| compound | space group | functional | bulk modulus [GPa] | measured |
|---|---|---|---|---|
| niobium phosphide | I4_1md, No. 109 | PBE | 189 | bulk modulus 207 GPa (synchrotron XRD in a diamond anvil cell) |
| Sn2GeSiO8 | P-4m2 | rigid-ion Morse (force field) | 95 | - |